Simulation summary

rev-vdW-DF2 gives rock-salt lanthanum monosulphide (Fm$\bar{3}$m) a volume of 25.0 Å³/atom. Experimentally, it has a volume of 25.08 Å³/atom (diffraction).
HSE predicts that Ba$_{4}$PtP (P2/m) (+1% biaxial strain parallel to (010)) has a volume of 49.6 Å³/atom.